{"compound": "CuAl4(0001) surface", "space_group": "No. 166", "system": "film thickness 11.1 Å", "method": "DFT-r2SCAN", "density of states within about 0.2 eV of the Fermi level [states/eV per atom]": 0.316}
{"compound": "iridium(IV) oxide", "space_group": "No. 136", "system": "S_O, 1/16 substitution", "method": "DFT-r2SCAN", "substitution energy [eV]": 2.17}
{"compound": "AgCu4Al3", "space_group": "No. 51", "method": "DFT-PBEsol", "density of states within about 0.4 eV of the Fermi level [states/eV per atom]": 0.234}
{"compound": "CsPbBiCl6(11-20) surface", "space_group": "No. 149", "system": "film thickness 7.3 Å", "method": "PBEsol+D3(BJ)", "remark": "doubtful: it includes the strain energy of another functional's geometry", "surface energy [J/m²]": 0.22}
{"compound": "Sc5CNCl7", "space_group": "No. 8", "system": "middle impurity pair", "method": "DFT-HSE06", "remark": "doubtful: it includes the strain energy of another functional's geometry", "interaction energy of the pair (negative for attraction) [eV]": -0.273}
{"compound": "MgCd2Te3(110) surface", "space_group": "No. 36", "system": "film thickness 13.5 Å", "method": "DFT-HSE06", "theoretical smallest direct gap [eV]": 2.536}
{"compound": "Ba2ZrSnO6", "space_group": "Fm-3m", "system": "Ga substituting for Sn, 1 in 4", "method": "DFT-r2SCAN", "theoretical widest gap near the Fermi level [eV]": 4.781, "theoretical gap between filled and empty levels [eV]": 0.000, "experiment": "undoped BaZr0.5Sn0.5O3 (alloy, Pm-3m): band gap 4.2 eV (UV-vis diffuse reflectance at room temperature)"}
{"compound": "Zr3Mn2Zn(101) surface", "space_group": "No. 123", "system": "film thickness 9.1 Å", "method": "DFT-PBEsol", "net magnetic moment [μB per atom]": 0.38}
{"compound": "CoPtZn2", "space_group": "No. 225", "method": "DFT-HSE06", "density of states within about 0.2 eV of the Fermi level [states/eV per atom]": 0.286, "mean Fermi velocity [10⁵ m/s]": 7.694}
{"compound": "Cs2SnCl2I2", "space_group": "No. 139", "method": "DFT-PBEsol", "volume [Å³ per atom]": 41.1}
{"compound": "Pd8Zn2As", "space_group": "Immm", "system": "neutral Zn-on-Pd antisite (next to 8 Pd and 4 Zn), 33-atom cell", "method": "DFT-HSE06", "density of states within about 0.4 eV of the Fermi level [states/eV per atom]": 0.265}
{"compound": "WMo2Ga", "space_group": "No. 131", "method": "DFT-r2SCAN", "formation energy [eV per atom]": -0.11}
{"compound": "RhPd7", "space_group": "No. 225", "system": "neutral V_Rh, 32-atom host supercell", "method": "DFT-PBEsol", "density of states within about 0.4 eV of the Fermi level [states/eV per atom]": 1.730}
{"compound": "ZrMn6GaGe5", "space_group": "No. 187", "method": "BEEF-vdW", "density of states within about 0.4 eV of the Fermi level [states/eV per atom]": 0.574, "spin polarisation near the Fermi level [%]": 16.41, "largest spin moment on one atom [μB]": 2.129}
{"compound": "Y6AsPSb4", "space_group": "No. 65", "method": "DFT (LDA)", "density of states within about 0.4 eV of the Fermi level [states/eV per atom]": 0.137, "energy of mixing from Y3PSb2 and Y3AsSb2 in the I4/mmm structure [meV/atom]": 0.710}
{"compound": "TaZn7", "space_group": "No. 225", "system": "Al_Zn (next to 12 Zn), 1/28 substitution", "method": "SG4", "substitution energy [eV]": -0.07}
{"compound": "SrPtH4", "space_group": "No. 71", "method": "DFT-HSE06", "formation energy [eV per atom]": -0.61}
{"compound": "InTe", "space_group": "Fm-3m", "system": "Bi substituting for In, 1 in 16", "method": "DFT-r2SCAN", "lattice constant a [Å]": 6.255, "mean distance from the doped site to its 6 nearest neighbours [Å]": 3.159, "change in volume per atom [%]": 1.298}
{"compound": "CsRbPtC2", "space_group": "No. 156", "method": "HSE12", "theoretical smallest direct gap [eV]": 2.178}
{"compound": "NbMo5Pt2", "space_group": "No. 115", "method": "DFT-r2SCAN", "volume [Å³ per atom]": 15.8}
{"compound": "CsBeBr3", "space_group": "No. 12", "system": "Te_Br (5-fold site), 1/24 substitution", "method": "DD-RSH-CAM", "remark": "doubtful", "theoretical widest gap near the Fermi level [eV]": 3.411}
{"compound": "Sc4B7C", "space_group": "Pmm2", "system": "middle pair", "method": "DFT-r2SCAN", "shortest distance between the two C atoms [Å]": 3.090}
{"compound": "Ta2Mo5", "space_group": "No. 166", "method": "HSEsol+SOC", "density of states within about 0.2 eV of the Fermi level [states/eV per atom]": 0.338}
{"compound": "Ir2Cu3", "space_group": "R-3m", "system": "(10-11) surface, 6.9 Å film", "method": "DFT-HSE06", "remark": "doubtful: it includes the strain energy of another functional's geometry", "surface energy [J/m²]": 2.21}
{"compound": "V3Cr", "space_group": "P4/mmm", "system": "Mn substituting for Cr, 1 in 8", "method": "DFT-HSE06", "substitution energy [eV]": -0.07}
{"compound": "chalcopyrite copper aluminium disulphide", "space_group": "No. 122", "system": "Au_Al, 1/8 substitution", "method": "DFT-HSE06", "remark": "doubtful: a missing or small moment may come from starting with too little spin, or none", "net spin moment of the cell [μB]": 0.000, "largest spin moment on one atom [μB]": 0.000}
{"compound": "PdAu2Sn2Sb2(110) surface", "space_group": "No. 12", "system": "film thickness 3.9 Å", "method": "AM05", "remark": "doubtful: it includes the strain energy of another functional's geometry", "surface energy [J/m²]": 0.73}
{"compound": "α-strontium metatantalate", "system": "Ag_Sr, 1/4 substitution", "method": "HISS", "theoretical widest gap near the Fermi level [eV]": 2.578, "theoretical gap between filled and empty levels [eV]": 2.172, "net spin moment of the cell [μB]": 1, "largest spin moment on one atom [μB]": 0.572, "experiment": "undoped SrTa2O6 (orthorhombic, Pnma): band gap 4.4 eV"}
{"compound": "Li3ClI2(100) surface", "space_group": "No. 44", "system": "film thickness 4.3 Å", "method": "DFT-HSE06", "theoretical band gap [eV]": 5.86}
{"compound": "Ti3Nb3Pt2", "space_group": "No. 155", "method": "SOGGA", "volume [Å³ per atom]": 16.0}
{"compound": "La3SbO7", "space_group": "No. 63", "system": "neutral H_i, 44-atom supercell, referenced to the pure elements", "method": "DFT-PBEsol", "formation energy [eV]": 1.27}
{"compound": "Zn6S5Se(10-10) surface", "space_group": "No. 157", "system": "film thickness 5.7 Å", "method": "DFT-r2SCAN", "surface energy [J/m²]": 0.52}